According to DFT-PBEsol, SrAl2ZrO6 (space group I-42m) has a lowest q = 0 optical phonon frequency ν_opt (minus sign if imaginary) of -232.6 cm^-1, an average high-frequency dielectric constant of 4.684, a long-wavelength refractive index n_∞ averaged over polarisation directions of 2.164 and a Δn (n_e − n_o) of 0.071.
According to DFT-r2SCAN, IrPt2PdSi4 (space group Pm) (ε_biax = +1% in the (001) plane) has a DOS near E_F (about ±0.2 eV) of 0.226 states/eV per atom, a strain energy E_s of 2.918 meV per atom and a mean in-plane normal stress in the tension-positive convention of 3.096 GPa.
At the HSE06@PBE level, GeSi2O6 (space group C2) (ε = +1.5% along [010], all other strain components zero) shows a computed E_g^dir of 6.677 eV.
According to DFT-PBE, Fe2HfO4 (space group Fd-3m) has a computed bandgap of 0.00 eV.
According to DFT-PBEsol, BiAl3O6 (space group Cm) has an orientationally averaged effective hole mass (harmonic average) of 1.770 m₀.
At the DFT-r2SCAN level, ordered AlP0.5Sb0.5 (space group R3m) (+3.6% shear, axes [1-100] and [11-20]) shows an electron effective mass of 0.35 m₀.
According to PBE+U, Y3CrO6 (space group Cmc21) has a largest local magnetic moment (spin contribution) of 2.920 μB.
According to rev-vdW-DF2, AlB2N3 (space group Fmm2) has an average volume per atom of 10.8 Å^3/atom.
Experimentally, Cd2Nb2O7 (Fd-3m) has a volume of 12.67 Å³/atom (diffraction). At the WC level, Cd2Nb2O7 (space group Fd-3m) shows an average volume per atom of 12.7 Å^3/atom.
According to DFT-PBE, Pt2Ni2SiGe3 (space group Pm) (uniaxial [010] strain of +3.6%) has a length of lattice vector a of 5.452 Å, a b lattice parameter of 3.744 Å, a unit cell dimension c of 5.953 Å, a density of 10.30 g/cc, an average nearest-neighbor distance of 2.425 Å and a shortest Si–neighbor distance in the first coordination shell of 2.343 Å.
At the AM05 level, PbGe7 (space group Pmm2) shows a DOS near E_F (about ±0.2 eV) of 0.078 states/eV per atom.
At the DFT-PBEsol level, TaCuAl (space group Cmmm) shows a DOS near E_F (about ±0.2 eV) of 0.422 states/eV per atom.
According to DFT-PBEsol, ordered TiSi0.25Ge0.75 (space group Pmm2) has an average volume per atom of 17.1 Å^3/atom.
At the DFT (LDA) level, 3C-SiC (space group F-43m) (remark: doubtful: it includes the strain energy of another functional's geometry) shows an E − E(Pmm2) of -1080 meV per atom.
According to PW91, W3Pt (space group Cmmm) (at 4.5 GPa) has a DOS near E_F (about ±0.2 eV) of 0.546 states/eV per atom and an average v_F of 5.698 10⁵ m/s.
Measurements on BaSnO3 (Pm-3m) find a volume of 13.87 Å³/atom (diffraction). At the DFT-PBEsol level, cubic BaSnO3 shows an average volume per atom of 14.0 Å^3/atom.
According to DFT-PBEsol, RuCoNi (space group P3m1) has a DOS near E_F (about ±0.2 eV) of 1.436 states/eV per atom, an average v_F of 2.987 10⁵ m/s, a degree of spin polarisation around E_F of -19.95 % and a largest local magnetic moment (spin contribution) of 1.325 μB.
According to GW (G₀W₀@LDA), Na3ClI2 (space group P-3m1) (-1.5% biaxial strain in the (0001) plane) has a computed E_g^dir of 5.139 eV.
According to PBE0@PBE, Mg2Sn2GeO8 (space group C2/m) has a computed E_g^dir of 4.357 eV.
According to DFT-PBE, Hf3Ge2 (space group P4/mbm) (uniaxial [110] strain of +3.6%) has a DOS near E_F (about ±0.2 eV) of 0.700 states/eV per atom.
According to DFT-r2SCAN, TaMoC2 (space group P4/mmm) (on the lattice of ZrTaC2) has a Debye temperature from elastic constants of 543.9 K.
At the optB88-vdW level, TiW2Ta2 (space group Cm) (uniaxial [001] strain of -3.6%) shows a DOS near E_F (about ±0.2 eV) of 1.129 states/eV per atom.
As measured, unstrained PdSe2 (Pbca) has a volume of 21.20 Å³/atom (diffraction). At the DFT-PBEsol level, PdSe2 (space group Pa-3) (ε_biax = +0.75% in the (110) plane) shows an average volume per atom of 20.0 Å^3/atom.
According to RPBE, Pt3In (space group Pm-3m) (constrained to the Pt3Ag lattice) has an average v_F of 4.196 10⁵ m/s.